First-principles data

cubic TiAl (titanium aluminide) (Fd3̄m, cubic) by r²SCAN+D3(BJ)-ATM → V/N 16.1 Å³ per atom
hexagonal diamond silicon, ε_[0001] = +0.5%, uniaxial by PET-MAD-S 1.6 (machine-learned potential) → V/N 20.3 Å³ per atom [lab value: unstrained Si (Fd-3m): volume 20.02 Å³/atom (diffraction)]
Cd2MgHg2ZnS6 (Cm) by SevenNet-0 (machine-learned potential) → V/N 24.9 Å³ per atom
cubic ZnRa₂SO₆ (Fm3̄m, cubic) by DFT-LDA → V/N 12.1 Å³ per atom
orthorhombic ZnCu₂SiSe₂Te₂ (Fmm2, orthorhombic) by DFT (r2SCAN) → V/N 23.8 Å³ per atom
rhombohedral AlZnScO₄ (R3m, rhombohedral), ε_[0001] = +1.2%, uniaxial by rVV10 → V/N 11.3 Å³ per atom
monoclinic B₂AsP (Cm, monoclinic) by DFT-LDA → V/N 12.3 Å³ per atom
tetragonal SnInAg (P4₂/mmc, tetragonal) by PET-MAD-S 1.6 (machine-learned potential) → V/N 24.8 Å³ per atom
FeB-type manganese monoboride (Pnma, orthorhombic), ε_biax = -1% in the (100) plane by hybrid DFT (HSE06) (remark: doubtful) → V/N 9.1 Å³ per atom [lab value: unstrained MnB (Pnma): volume 8.58 Å³/atom (diffraction)]
trigonal Sc₂C (discandium carbide) (P3̄m1, trigonal) by MS-PBEl → V/N 18.5 Å³ per atom
trigonal SnTiHfO₆ (P312, trigonal), at 3 GPa by DFT (PBEsol) → V/N 11.3 Å³ per atom
Ge3Si (P-4m2) by GFN1-xTB (tight binding) → V/N 23.7 Å³ per atom
tetragonal SnCaSr₂O (P4/mmm, tetragonal) by MACE-MPA-0 (machine-learned potential) → V/N 25.9 Å³ per atom
orthorhombic Ca₂RbCl₅ (Immm, orthorhombic), at 6 GPa by DFT (r2SCAN) → V/N 23.4 Å³ per atom
luzonite Ga₀.₇₅Al₀.₂₅As (P4̄3m, cubic) by DFT (r2SCAN) → V/N 22.8 Å³ per atom
tetragonal MoB₂ (molybdenum diboride) (I4₁/amd, tetragonal) by DFT (r2SCAN) → V/N 8.7 Å³ per atom [lab value: MoB2 (P6/mmm): volume 8.36 Å³/atom (diffraction)]
trigonal Y₃AsBi₂ (P3̄m1, trigonal) by hybrid DFT (HSE06) → V/N 28.9 Å³ per atom
L12 GaFe₃, ε_biax = +2% in the (001) plane by DFT (PBEsol) → V/N 11.7 Å³ per atom [lab value: unstrained GaFe3 (Pm-3m): volume 12.67 Å³/atom (diffraction)]
monoclinic Al₇InN₅AsP₂ (Pm, monoclinic) by r²SCAN+D3(BJ)+SOC → V/N 14.3 Å³ per atom
rhombohedral Al₃GaInN₅ (R3m, rhombohedral) by DFT (r2SCAN) → V/N 11.6 Å³ per atom
monoclinic Tl₃Y₃S₃TeSe₂ (Cm, monoclinic) by hybrid DFT (HSE06) → V/N 28.7 Å³ per atom
orthorhombic CdFr₂Te₂ (Ibam, orthorhombic) by DFT (PBEsol) → V/N 45.7 Å³ per atom
triclinic VCsOBrCl₃ (P1, triclinic) by hybrid DFT (HSE06) → V/N 31.8 Å³ per atom
KTlPb2Cl6 (R3) by AM05 → V/N 33.5 Å³ per atom